| formula | space group | system | theory | remark | result | measured |
|---|---|---|---|---|---|---|
| monoclinic Cu3Pd4Sn2 | C2/m, No. 12 | -1% biaxial strain in the (100) plane | HISS | - | average DOS within approximately ±0.2 eV of the Fermi level 0.201 states/eV per atom; strain energy E_s 2.481 meV/atom; direction-averaged in-plane stress σ_ip (positive for tension) -2.610 GPa | - |
| tetragonal As2V3 | P4/m, No. 83 | -4.5% biaxial strain in the (110) plane, other dimensions held | GGA-PBEsol | - | average DOS within approximately ±0.4 eV of the Fermi level 0.781 states/eV per atom; spin polarisation near the Fermi level 4.26 %; largest local spin magnetic moment μ_spin 0.375 μ_B; direction-averaged in-plane stress σ_ip (positive for tension) -21.64 GPa | - |
| orthorhombic Ir5W | Amm2, No. 38 | +2.4% biaxial strain in the (100) plane, other dimensions held | PET-MAD-S 1.6 (machine-learned potential) | - | strain energy E_s 32.68 meV/atom; direction-averaged in-plane stress σ_ip (positive for tension) 14.43 GPa | - |
| tetragonal CoTi8Zn3 | P4/mmm, No. 123 | +3% shear strain between [110] and [001] | BEEF-vdW | - | net magnetic moment μ 0.03 μB/atom | - |
| ε-iron monosilicide | P213, No. 198 | at 8 GPa | GW (G0W0 from PBE) | - | theoretical minimum vertical band gap 0.290 eV | FeSi (cubic FeSi (B20), P213) at ambient pressure: smallest direct gap 0.07 eV (single crystal, 7 K, spectroscopic ellipsometry) |
| tetragonal BaO9Sr2Ti3 | P4/mmm, No. 123 | +2% biaxial strain in the (100) plane | HSE | - | theoretical electronic band gap 3.16 eV | - |
| Cu2FeAl | Fm-3m | - | PBEsol+DMFT | not the ground state | long-time d-shell moment in the paramagnet (maximum over sites) 2.080 μ_B; maximum equal-time d-shell moment 2.416 μ_B | - |
| tetragonal Cu2EuGa2 | P4/nmm, No. 129 | - | MACE-MPA-0 (machine-learned potential) | - | min. optical phonon freq. at Γ (imag. as negative) 36.66 1/cm | - |